Simulation summary

rhombohedral ScBi2AlO6 (R3) by GGA-PBE => elastic stiffness constant C33 155.3 GPa, elastic stiffness constant C44 48.63 GPa, ν (Hill average) 0.335, longitudinal acoustic velocity (polycrystalline average) 5.369 km s⁻¹, polycrystalline transverse sound velocity 2.675 km s⁻¹, elastic-constant Debye temperature TD 375.9 K
tetragonal AgInTe2 (I-42d) by r2SCAN+D3(BJ) => elastic stiffness constant C33 54.73 GPa, elastic stiffness constant C44 19.70 GPa, ν (Hill average) 0.357, longitudinal acoustic velocity (polycrystalline average) 3.250 km s⁻¹, polycrystalline transverse sound velocity 1.532 km s⁻¹, elastic-constant Debye temperature TD 159.3 K; vs measured: longitudinal speed of sound = 3.12 km/s (at room temperature, by ultrasonic pulse-echo, on a polycrystal), transverse speed of sound = 1.516 km/s (diamond-like, ceramic, ultrasonic resonance interference), Debye temperature = 155.9 K (extrapolated to 0 K)
Mg3ZnSe4 (P4/mmm) by DFT-LDA => elastic stiffness constant C33 138.3 GPa, elastic stiffness constant C44 45.66 GPa, ν (Hill average) 0.235, longitudinal acoustic velocity (polycrystalline average) 5.274 km s⁻¹, polycrystalline transverse sound velocity 3.105 km s⁻¹, elastic-constant Debye temperature TD 382.5 K
AlGaP2 (P3m1) by GGA-PBE => elastic stiffness constant C33 172.3 GPa, elastic stiffness constant C44 39.24 GPa, ν (Hill average) 0.249, empirical Vickers hardness estimate 7.237 GPa, longitudinal acoustic velocity (polycrystalline average) 6.744 km s⁻¹, polycrystalline transverse sound velocity 3.897 km s⁻¹
wurtzite AlSb by DFT-LDA => elastic stiffness constant C33 119.0 GPa, elastic stiffness constant C44 25.25 GPa
tetragonal Sr2HfNbO6 (P4/mmm) by GGA-PBE => elastic stiffness constant C33 325.3 GPa, elastic stiffness constant C44 65.91 GPa, ν (Hill average) 0.278, longitudinal acoustic velocity (polycrystalline average) 6.568 km s⁻¹, polycrystalline transverse sound velocity 3.643 km s⁻¹, elastic-constant Debye temperature TD 503.0 K
BP (R3m) by rev-vdW-DF2 => elastic stiffness constant C33 23.40 GPa, elastic stiffness constant C44 7.27 GPa
rhombohedral Nb3CP2 (R32) by GGA-PBEsol => elastic stiffness constant C33 406.4 GPa, elastic stiffness constant C44 134.7 GPa
rhombohedral Y3InN4 (R-3m) by DFT-LDA => elastic stiffness constant C33 331.6 GPa, elastic stiffness constant C44 96.42 GPa
hexagonal InGaO3 (P63/mmc) by r²SCAN => elastic stiffness constant C33 297.4 GPa, elastic stiffness constant C44 101.7 GPa, ν (Hill average) 0.316, longitudinal acoustic velocity (polycrystalline average) 6.778 km s⁻¹, polycrystalline transverse sound velocity 3.516 km s⁻¹, elastic-constant Debye temperature TD 519.0 K
trigonal Ga4Te3Se (P3m1) by PBE+D3(BJ) => elastic stiffness constant C33 37.43 GPa, elastic stiffness constant C44 10.09 GPa, ν (Hill average) 0.244
tetragonal AgNiSn (I4/mmm) by GGA-PBEsol => elastic stiffness constant C33 185.2 GPa, elastic stiffness constant C44 48.08 GPa, ν (Hill average) 0.357